- BVSe₄ (space group Cmmm), at 15 GPa: DFT-PBEsol unit-cell parameter a 7.513 Å, unit-cell edge length b 8.098 Å, unit cell dimension c 3.135 Å, density 6.576 g/cm³, average nearest-neighbour interatomic distance 2.210 Å, average distance from the Se site to its 3 nearest neighbors 2.262 Å
- NbAs (space group I4₁md), -1% equibiaxial strain in (001): DFT-PBEsol average volume per atom 17.0 A^3/atom [lab value: unstrained NbAs (I41md): volume = 17.39 Å³/atom (diffraction)]
- TaNb₄CrN₆ (space group P3m1), ε_[112̄0] = -0.8%, uniaxial: DFT-PBEsol average volume per atom 10.2 A^3/atom
- SrBaHf₂O₆ (space group P4/mmm), ε_[110] = -1%, uniaxial: DFT (LDA) average volume per atom 13.6 A^3/atom
- CuNiAl (space group Pmmm): DFT-r2SCAN DOS near E_F (about ±0.2 eV) 0.397 states/eV per atom, mean magnitude of the group velocity on the Fermi surface 6.620 10⁵ m/s
- Fe₃Co₃Mg₂C₂ (space group P4mm), ε_[110] = +0.5%, uniaxial: DFT-PBEsol unit-cell parameter a 3.757 Å, unit cell dimension c 7.508 Å, density 6.533 g/cm³, average nearest-neighbour interatomic distance 2.024 Å, minimum distance from Co to its nearest neighbors 1.868 Å, longest center-to-vertex distance in the Co coordination polyhedron 1.881 Å
- HfVB₂ (space group P6₃/mmc): DFT-PBE magnetic moment per atom 0.00 μB per atom
- ordered Hf₀.₅Zr₀.₅O₂ (space group Pc), +2.4% strain along [010], no Poisson relaxation: SCAN hole effective mass m_h* harmonically averaged over directions 2.086 m₀